DFT results

crystal	symmetry	system	method	remark	theoretical energy band gap [eV]	experimental value
high-cristobalite aluminum phosphate	-	-	B1WC	-	7.2	AlPO4 (phase not stated): optical gap 8.1 eV
CsSrCO3F	P-6m2	-	HSE06	-	6.1	-
YTi2Al6	P6/mmm, hexagonal	with the lattice vectors of YSc2Al6	HSE06	-	0.0	-
ZnSnBr6	R-3, rhombohedral	-	HSE06	-	1.8	-
GaAlPSb	Pmc2_1, orthorhombic	-	DD-r²SCANH	-	1.0	-
B2Al4AsSb5	P3m1, trigonal	-	PBEsol	-	0.0	-
Sn7Se5Te2	R-3m, rhombohedral	strained +6.75% in shear between [11-20] and [0001]	rev-vdW-DF2	-	0.0	-
BAl2PAs2	I-4m2, tetragonal	-	HSE06@PBE	-	1.4	-
CdMnTe2	Pmm2, orthorhombic	-	r²SCAN+rVV10	not the ground state	0.9	CdMnTe2 (alloy, F-43m): band gap 2.1 eV (293 K, optical absorption edge)
RuAuZnSn	F-43m	-	HSEsol	-	0.0	-
AuGaSSe	R3m, rhombohedral	with the lattice vectors of InGaSSe	r²SCAN+D3(BJ)	-	0.0	-
Mg2ScPd3	P4/mmm	+1.5% uniaxial strain along [110]	HSE06	-	0.0	-
SrLa2PbO6	R-3, rhombohedral	-	r²SCAN+rVV10	-	3.0	-
YVOSe2	C2/m, monoclinic	-	HISS	doubtful	1.0	-
Zn2PN3	Cmc21	-1% biaxial strain in the (010) plane	HSE06	-	4.3	unstrained Zn2PN3 (Cmc21): band gap 3.8 eV (powder, 295 K, diffuse reflectance)
In3GaNAs3	R3m	-	HSE06	-	0.0	-